First-principles data

| compound | space group | case | theory | remark | V/N [Å3/atom] | experiment |
|---|---|---|---|---|---|---|
| tetragonal IrCoNiSi₆ | No. 107 | - | DFT-LDA | - | 13.3 | - |
| hexagonal Na₆GeS | No. 187 | pressure: 2 GPa | DFT (PBE) | - | 23.8 | - |
| tetragonal ScGa₂AlN₄ | No. 111 | - | DFT-LDA | - | 11.7 | - |
| Ru2CoCu | Pmmm | +1.5% biaxial strain in the (001) plane | MACE-MPA-0 (machine-learned potential) | - | 12.8 | - |
| orthorhombic B₄N₃P | No. 25 | - | DFT-LDA | - | 10.3 | - |
| monoclinic Pb₆S₅Se | No. 12 | biaxially strained by +1.5% in the (001) plane | DFT (PBEsol) | - | 26.6 | - |
| Mn5Si3-type Y₅Si₃ | - | -1% axial strain in the [0001] direction | PET-OMAD-S (machine-learned potential) | - | 23.7 | - |
| hexagonal ordered Pd₂Ge₀.₇₅Si₀.₂₅ | No. 187 | - | MACE-MPA-0 (machine-learned potential) | - | 15.2 | - |
| hexagonal manganous sulfide | No. 194 | - | PET-OMat-S (machine-learned potential) | - | 15.1 | MnS (F-43m): volume = 21.95 Å³/atom (diffraction) |
| α-GeTe | R3m | - | optB88-vdW | - | 29.5 | GeTe (Fm-3m): volume = 27.27 Å³/atom (diffraction) |
| rhombohedral graphite (C) | R-3m | +2% biaxial strain in the (0001) plane | r²SCAN+rVV10 | - | 9.1 | unstrained C (R-3m): volume = 8.74 Å³/atom (diffraction) |
| monoclinic ordered Sn₀.₅Si₀.₅O₂ | No. 4 | +1.2% axial strain in the [100] direction | r2SCAN meta-GGA | - | 14.7 | - |
| monoclinic Li₃GdBr₆ | No. 15 | - | PBE+U | - | 27.8 | - |
| ScGa4AlN6 | Cm | - | DFT (PBE) | - | 12.0 | - |
| cubic SiPb | No. 225 | - | CHGNet 0.3.0 (machine-learned potential) | - | 26.6 | - |
| tetragonal InAlPSb | No. 115 | - | PBEsol+D3(BJ) | - | 26.6 | - |
| orthorhombic HfWSiGe | No. 47 | - | DFT (PBE) | - | 16.6 | - |
| cubic Mg₄N | No. 221 | - | PBE+D2 | - | 16.1 | - |
| trigonal Mg₄As₂O₉ | No. 165 | biaxially strained by -2.4% in the (0001) plane | DFT (PBE) | - | 9.8 | - |
| monoclinic HfZr₂SiO₈ | No. 12 | -3% axial strain in the [100] direction | DFT (PBEsol) | - | 11.2 | - |
| inverse Heusler Mn2CoAl | F-43m | +0.8% biaxial strain in the (001) plane | MACE-MPA-0 (machine-learned potential) | - | 11.8 | - |
| tetragonal RuNiGe₂ | No. 123 | - | DFT (PBE) | - | 13.6 | - |
| monoclinic K₂La₂SiC₃O₁₂ | No. 6 | biaxially strained by +1.5% in the (001) plane | PET-OMat-S (machine-learned potential) | - | 14.9 | - |
| cubic Tl₂YAuCl₆ | No. 225 | - | PET-MAD-S 1.6 (machine-learned potential) | - | 29.9 | - |
| tetragonal In₂GaAs₃ | No. 119 | - | PBE+D3(BJ) | - | 26.6 | - |
| tetragonal tellurium(II) iodide | No. 136 | - | MACE-MPA-0+D3(BJ) (machine-learned potential) | - | 47.4 | - |
| monoclinic TlTi₅Se₈ | No. 12 | pressure: 3 GPa | PET-MAD-S 1.6 (machine-learned potential) | - | 20.5 | TlTi5Se8 (C2/m) at ambient pressure: volume = 21.22 Å³/atom (diffraction) |
| cubic Li₃SrGaTe₄ | No. 215 | - | DFT-LDA | - | 29.6 | - |
| tetragonal Mn₆ZnGeC₂ | No. 123 | +0.5% axial strain in the [001] direction | DFT-LDA | - | 10.4 | - |
| trigonal ordered In₀.₅Ga₀.₅P | No. 156 | - | DFT (PBE) | - | 23.6 | - |
| VO2 | Fd-3m | - | DFT (PBEsol) | doubtful | 10.8 | VO2 (P21/c): volume = 9.79 Å³/atom (diffraction) |
| tetragonal YBaCuMnO₅ | No. 99 | - | DFT (PBEsol) | - | 12.4 | - |